When C₁₁H₁₁NO₅ (P1̄) is calculated with r²SCAN+rVV10, the average Bader volume of C is 9.3 Å^3, the average Bader volume of H is 5.5 Å^3, the average Bader volume of O is 15.9 Å^3 and the average Bader volume of N is 6.7 Å^3.
When Fe₂Ni (C2/m) is calculated with r²SCAN, the elastic stiffness C46 is 1.8 GPa.
We ran HSE on barium yttrium tantalate (C2/m) and found that its calculated E_gap is 5.08 eV. Experimentally, Ba2YTaO6 (Fm-3m) has a band gap of 4.6 eV (powder, diffuse reflectance).
When TlBa₂InO₅ (Ima2) is calculated with r²SCAN, the volume per atom is 17.3 A^3/atom.
We ran r²SCAN on V3Ru (Immm) and found that its elastic stiffness C11 is 431 GPa, its elastic stiffness C12 is 150 GPa, its elastic stiffness C13 is 147 GPa, its elastic stiffness C22 is 371 GPa, its elastic stiffness C23 is 206 GPa and its elastic stiffness C33 is 347 GPa.
We ran r²SCAN on V₃MnIr₆ (P2₁/m) and found that its volume per atom is 13.8 A^3/atom.
When MnIr₄CuGa₂ (P4/mmm) is calculated with r²SCAN, the average Mn Bader charge is 1.00 e, the average Ir Bader charge is -0.75 e, the average Cu Bader charge is 0.34 e and the average Ga Bader charge is 0.84 e.
When TaMnRu₂ (P4/mmm) is calculated with r²SCAN + SOC, the magnetocrystalline anisotropy coefficient is -2.52 MJ/m³, the E_MAE is -0.92 meV per magnetic atom and the spin-only saturation magnetization μ₀M_s is 0.79 T.
We ran r²SCAN+rVV10 on NaInPaBr₆ (P3̄1c) and found that its average Na Bader charge is 0.88 e, its average In Bader charge is 0.79 e, its average Pa Bader charge is 2.32 e and its average Br Bader charge is -0.66 e.
When ZrAl₂B₆ (P6/mmm) is calculated with r²SCAN, the lightness in the CIE L*a*b* color space is 75, the a* is 4, the color parameter b* is 3 and the C* is 5.
When NiCu4Sn (Pmmn) is calculated with r²SCAN, the nickel electric field gradient (V_zz) is 3.66 ×10²¹ V/m², the EFG asymmetry parameter η at the Ni site is 0.25, the Ni NQCC (absolute value) is 14.3 MHz, the highest-frequency Ni NQR line is 7.24 MHz, the tin electric field gradient (V_zz) is -6.21 ×10²¹ V/m² and the EFG asymmetry parameter η at the Sn site is 0.40.
We ran r²SCAN+rVV10 on Sr₃AlP₃ (Cmce) and found that its volume per atom is 26.5 A^3/atom.
When AgZnF₃ (Pm3̄m) is calculated with r²SCAN, the silver electric field gradient (V_zz) is 0.00 ×10²¹ V/m², the zinc electric field gradient (V_zz) is 0.00 ×10²¹ V/m², the fluorine electric field gradient (V_zz) is 7.03 ×10²¹ V/m² and the EFG asymmetry parameter η at the F site is 0.00.
When Rb2TiSi3O9 (P63/m) is calculated with r²SCAN, the Ti NQCC (absolute value) is 6.92 MHz, the highest-frequency Ti NQR line is 1.48 MHz, the silicon electric field gradient (V_zz) is 3.47 ×10²¹ V/m² and the EFG asymmetry parameter η at the Si site is 0.89.
When chromium orthovanadate (Pmn2₁) is calculated with r²SCAN+U shifted to the HSE06 gap, the real part of the refractive index for E ∥ a at 589 nm is 3.44, the refractive index n along [010] at λ = 589 nm is 3.23 and the real part of the refractive index for E ∥ c at 589 nm is 3.50.
When Hf₂FeRh (P4/mmm) is calculated with r²SCAN, the Fe spin moment magnitude (with SOC) is 1.62 Bohr magnetons.